DFT results

Q: What does HSE give for CuInGa3 (P21/m) (remark: doubtful: it includes the strain energy of another functional's geometry)?
A: The formation energy is 0.00 eV atom⁻¹.

Task: estimate the HSE result for the HgCd2S3(010) surface (Cmc2_1) (slab thickness = 7.2 Å).
Answer: avg. NN distance rNN 2.470 Å, slab thickness between the outermost nuclei 5.366 Å and minimum atomic pair distance r_min 2.415 Å

Task: estimate the HSE result for the SnCdRb2Te4(100) surface (I-42m) (slab thickness = 4.4 Å).
Answer: ionization energy 5.73 eV

Task: estimate the optB88-vdW result for the PdRuLa2(110) surface (Fm-3m) (slab thickness = 7.5 Å) (remark: doubtful: it includes the strain energy of another functional's geometry).
Answer: surface energy γ 1.14 J m⁻²

Q: What does r²SCAN give for InNbO4 (I41/a)?
A: The volume is 11.5 Å^3/atom.
Experiment gives InNbO4 (P2/c) a volume of 11.96 Å³/atom (diffraction).

Q: What does PET-OMat-S (machine-learned potential) give for Pd5CoFe4Mn2 (Pmm2) (remark: not the ground state)?
A: The G_Hill is 37.04 GPa, the Young's modulus (Voigt–Reuss–Hill average) is 100.8 GPa, the highest Γ-point phonon frequency of the simulation cell is 240.7 cm^-1, the VRH Poisson's ratio is 0.361, the longitudinal sound velocity vl (polycrystalline) is 4.289 km/s and the polycrystalline transverse sound velocity is 2.000 km/s.

Task: estimate the rVV10 result for a 2D sheet of RhAg2Cl6 (R-3) (1-layer).
Answer: cleaving energy 0.32 J m⁻²

Q: What does GGA-PBEsol give for In substituting for Ir (13-fold site) in Ir3Si (I4/mcm) (1 in 24)?
A: The substitution energy E_sub is 1.32 eV.